{"compound": "CaWO4 (calcium tungstate)", "space_group": "I41/amd", "system": "substitutional vanadium impurity at the W site, 1-in-6 replacement", "method": "hybrid DFT (HSE06)", "substitution energy [eV]": 1.78}
{"compound": "Sr3Pd8Au", "space_group": "C2/m", "system": "neutral Pd-on-Sr antisite (16-fold site), 36-atom cell", "method": "DFT (PBEsol)", "density of states within about 0.4 eV of the Fermi level [states/eV per atom]": 0.751}
{"compound": "Ge6C", "space_group": "R3m", "system": "V_Ge^0 center (site 4 of 12), supercell size: 42 atoms, chemical potential limit: C-rich", "method": "DFT (PBEsol)", "formation energy [eV]": 1.74}
{"compound": "Nb3MoRu", "space_group": "Cmcm", "system": "(010) face, 16.1 Å thick film", "method": "hybrid DFT (HSE06)", "remark": "doubtful: it includes the strain energy of another functional's geometry", "surface energy [J/m2]": 3.24}
{"compound": "ordered NbW0.5Mo0.5Se4", "space_group": "P1", "system": "V_Se^0 center (site 7 of 8), supercell size: 24 atoms, reference: pure elements", "method": "optB88-vdW", "remark": "doubtful: it includes the strain energy of another functional's geometry", "formation energy [eV]": 2.43}
{"compound": "cubic aluminum phosphide", "method": "PBEsol+D3(BJ)", "volume [Å³/atom]": 20.0}
{"compound": "Ru3Co2Ni2", "space_group": "Cm", "system": "(010) surface, 6.4 Å film", "method": "DFT (PBEsol)", "surface energy [J/m2]": 2.99}
{"compound": "La2Y2Lu2O9", "space_group": "P-3m1", "method": "DFT (PBEsol)", "calculated widest gap near the Fermi level [eV]": 3.775, "calculated gap between filled and empty levels [eV]": 3.775}
{"compound": "ordered In0.25Ga0.75Se0.75S0.25", "system": "V_Se^0 center (next to 1 Ga and 2 In) in a sheet, supercell size: 32 atoms, reference: pure elements", "method": "BLYP", "remark": "doubtful: it includes the strain energy of another functional's geometry", "formation energy [eV]": 1.04}
{"compound": "Ti2Cr2C3", "space_group": "C2/m", "system": "(001) surface, 14.4 Å film", "method": "DFT (PBEsol)", "magnetic moment [μB/atom]": 0.15}
{"compound": "MgZr3Co2", "space_group": "P4/mmm", "method": "PET-OMat-S (machine-learned potential)", "bulk modulus [GPa]": 85}
{"compound": "Ti3C2O", "space_group": "C2/m", "system": "(010) surface, 4.5 Å film", "method": "hybrid DFT (HSE06)", "calculated band gap [eV]": 0.00}
{"compound": "BaMgAu2", "space_group": "R-3m", "method": "hybrid DFT (HSE06)", "density of states within about 0.2 eV of the Fermi level [states/eV per atom]": 0.435, "mean Fermi velocity [10⁵ m/s]": 7.093}
{"compound": "Ga2Si2O7", "space_group": "P21/c", "system": "(010) face, 9.4 Å thick film", "method": "DFT (r2SCAN)", "electron affinity [eV]": 4.73}
{"compound": "Rb2Se2O7", "space_group": "C2/c", "system": "N substituting for O (site 1 of 4), 1 in 28", "method": "DSH", "calculated widest gap near the Fermi level [eV]": 6.412, "calculated gap between filled and empty levels [eV]": 6.412, "net spin moment of the cell [μB]": 1, "largest spin moment on one atom [μB]": 0.757}
{"compound": "Rb3NiF7", "space_group": "P4/mbm", "method": "DFT (r2SCAN)", "lattice constant a [Å]": 7.923, "lattice constant c [Å]": 5.846, "experiment": "a = 7.978, c = 5.857 Å (diffraction)"}
{"compound": "In3Ga5P8", "space_group": "Cm", "system": "neutral P-on-Ga antisite (site 2 of 5), 48-atom cell", "method": "DFT (r2SCAN)", "mean outward shift of the defect site's first shell of neighbours [Å]": 0.043, "largest shift of a host atom [Å]": 0.162}
{"compound": "CaCuO2", "space_group": "Cmmm", "system": "(110) surface, 18.9 Å film", "method": "optB86b-vdW", "work function [eV]": 5.78}
{"compound": "ScHfAg", "space_group": "Pnma", "system": "(001) face, 18.1 Å thick film", "method": "DFT (r2SCAN)", "density of states within about 0.2 eV of the Fermi level [states/eV per atom]": 1.406}
{"compound": "Rh3Cu", "space_group": "R-3m", "system": "(11-20) face, 5.3 Å thick film", "method": "r²SCAN+SOC", "remark": "doubtful: it includes the strain energy of another functional's geometry", "surface energy [J/m2]": 2.55}
{"compound": "Chevrel-phase Mo3S4", "system": "O_S center (4-fold site), 1-in-16 replacement", "method": "DFT (PBEsol)", "substitution energy [eV]": -0.65}
{"compound": "Zr3IrNi2Zn3", "space_group": "P-62m", "system": "Mn_Ni center, 1-in-6 replacement", "method": "hybrid DFT (HSE06)", "remark": "doubtful: it includes the strain energy of another functional's geometry", "substitution energy [eV]": 3.09}
{"compound": "TiRhCuSn", "space_group": "F-43m", "system": "(110) face, 6.6 Å thick film", "method": "optB88-vdW", "work function [eV]": 4.60}
{"compound": "Zr2Co12P7", "space_group": "P-6", "system": "Nb_Zr center (18-fold site), 1-in-4 replacement", "method": "r²SCAN+rVV10", "remark": "doubtful: it includes the strain energy of another functional's geometry", "substitution energy [eV]": 1.42}
{"compound": "Fe2Ge", "space_group": "I4/mmm", "system": "(110) face, 10.8 Å thick film", "method": "hybrid DFT (HSE06)", "remark": "doubtful: it includes the strain energy of another functional's geometry", "surface energy [J/m2]": 0.87}
{"compound": "BaCaCdAsBi", "space_group": "Cmc21", "method": "hybrid DFT (HSE06)", "volume [Å³/atom]": 31.8}
{"compound": "Sn2SiSe3S", "space_group": "Cm", "method": "DFT (PBEsol)", "volume [Å³/atom]": 27.7}
{"compound": "AgBi2Se3Cl", "space_group": "P21/m", "system": "(010) surface, 8.2 Å film", "method": "DFT (LDA)", "calculated smallest direct gap [eV]": 0.798}
{"compound": "Fr2AsOF5", "space_group": "I4mm", "system": "(100) surface, 12.7 Å film", "method": "DFT (PBEsol)", "remark": "doubtful: the cell isn't fully relaxed", "ionization potential [eV]": 5.94}
{"compound": "PdPtNi4B2", "space_group": "Pm", "method": "hybrid DFT (HSE06)", "density of states within about 0.4 eV of the Fermi level [states/eV per atom]": 0.401}
{"compound": "LaSn2Sb", "space_group": "P4/mmm", "system": "As_Sb center, 1-in-8 replacement", "method": "hybrid DFT (HSE06)", "substitution energy [eV]": -0.06}
{"compound": "ordered Cs0.5Rb1.5KAs", "space_group": "P3m1", "system": "Ge_As center (next to 1 Cs, 3 K and 7 Rb), 1-in-8 replacement", "method": "BLYP+D3(BJ)", "calculated gap between filled and empty levels [eV]": 0.000}